Simulation summary

cobalt silicide (CoSi2) (P4/mmm); PET-OMat-S (machine-learned potential); cell volume per atom 12.7 A^3/atom; vs lab value: CoSi2 (Fm-3m): volume = 12.87 Å³/atom (diffraction)